Calculated properties

Within GGA-PBEsol, Cu<sub>6</sub>Zn (R-3m) is found to have a volume of 11.6 Å³/atom.
marcasite-type FeSe<sub>2</sub> was studied in DFT-LDA, where its volume equals 15.7 Å³/atom. Measurements on it find a volume of 16.48 Å³/atom (50 K, diffraction).
Within r2SCAN meta-GGA, TaW (P2/m) is found to have a volume of 16.8 Å³/atom.
ordered CdS<sub>0.2</sub>Te<sub>0.8</sub> (Imm2) was studied in GGA-PBEsol, where its volume equals 32.1 Å³/atom.